How well do first-principles methods describe KEuS2 (R-3m)?

Volume. Calculations give 27.7 Å³/atom with DFT-PBE, 26.87 Å³/atom with r²SCAN+rVV10 and 27.38 Å³/atom with DFT-r2SCAN. In the lab it is 26.45 Å³/atom (302 K, diffraction).